First-principles data

| compound | space group | case | measured | method | remark | theoretical bandgap [eV] |
|---|---|---|---|---|---|---|
| BaTeSe | Fmmm | +1% biaxial strain in the (010) plane | - | HSE06@PBE | - | 1.05 |
| Cs2VPbI6 | Fm-3m | - | - | PBE | - | 0.62 |
| ordered PtPdGe0.5Si1.5 | Pm | (001) biaxial strain, ε_∥ = -2.4%, ε_⊥ = 0 | - | r2SCAN | - | 0.00 |
| AgAuCuBi | P3m1 | - | - | r2SCAN+D3(BJ) | - | 0.00 |
| AlB3N4 | Imm2 | - | - | PBE+D3(BJ) | - | 2.26 |
| ScBiMn2O6 | R3 | - | - | PBE0 | doubtful: the step to a band edge, which was taken from another method's bands, may not hold here | 1.23 |
| MgO | Fm-3m | -2.4% biaxial strain in the (111) plane | unstrained MgO (Fm-3m): band gap = 7.8 eV | HSE06@PBE | - | 6.57 |
| Bi2P2Te3 | R-3m | - | - | PBE | - | 0.00 |
| ZrPt2SeTe5 | P3m1 | - | - | PBE | - | 0.00 |
| V5HfCN5 | P3m1 | - | - | PBE | - | 0.00 |
| Na3Li2F5 | R-3m | +1.5% uniaxial strain along [0001] | - | PBE | - | 6.88 |
| LiZnP | F-43m | - | band gap = 2.04 eV (half-Heusler) | PBE | - | 1.34 |
| W4Se7Te | Pm | - | - | PBE+D3(BJ) | - | 0.80 |
| SnF2 | P41212 | started as P41212 | - | LDA | - | 3.12 |
| Bi3AlO6 | R3 | - | - | HSE06@PBE | - | 3.49 |
| KTaO3 | R3m | - | KTaO3 (Pm-3m): band gap = 3.6 eV (n-type) | PBE+U | - | 2.08 |
| ordered GaSb0.5As0.5 | P-4m2 | strained +3.38% in shear between [100] and [001] | unstrained GaSb0.5As0.5 (alloy, F-43m): band gap = 0.81 eV | HSE06@PBE | - | 0.71 |
| ordered LiCd0.5Zn0.5P | R3m | [1-100] axis strained uniaxially by -1.5% | - | HSE06@PBE | - | 1.60 |
| VSn2S6 | P-3m1 | biaxial ε_∥ = +1%, (0001) plane | - | PBE+D3(BJ) | - | 0.00 |
| rutile-type SiO2 | - | - | optical gap = 8.75 eV (single crystal, 290 K, optical absorption threshold) | r2SCAN | - | 6.51 |
| MoSeTe | R3m | - | - | HSE06@PBE | - | 0.97 |
| BiCoS3 | P4mm | uniaxial ε_[001] = +2%, ε_⊥ = 0 | - | r2SCAN | - | 0.00 |
| LaYCr2O6 | R3 | +2% uniaxial strain along [0001] | - | r2SCAN+rVV10 | - | 2.43 |
| YLaAl2O6 | P-3m1 | - | - | HSEsol | - | 5.03 |
| novgorodovaite (CaCH2O3Cl) | - | - | - | LDA | - | 3.42 |
| ordered Sr0.5Ca0.5Al2Si2 | P2/m | biaxial ε_∥ = -1%, (001) plane | - | PBE | - | 0.00 |
| ordered CoW0.5Mo0.5O4 | P2 | - | - | HSE06 | - | 2.56 |
| Cd3Se3O10 | P21 | - | band gap = 4.39 eV (298 K, UV-vis diffuse reflectance) | PBE0@PBE | - | 5.67 |
| Ni6SbSe2 | I4mm | - | - | WC | - | 0.00 |
| PbO | - | sheet | - | PBEsol | - | 2.48 |
| SiC | P63/mmc | - | SiC (phase not stated): band gap = 3.26 eV | HSE06 | - | 1.43 |
| BaSr2Sn3O6 | C2 | biaxial ε_∥ = -3.6%, (001) plane | - | HSE03 | - | 0.58 |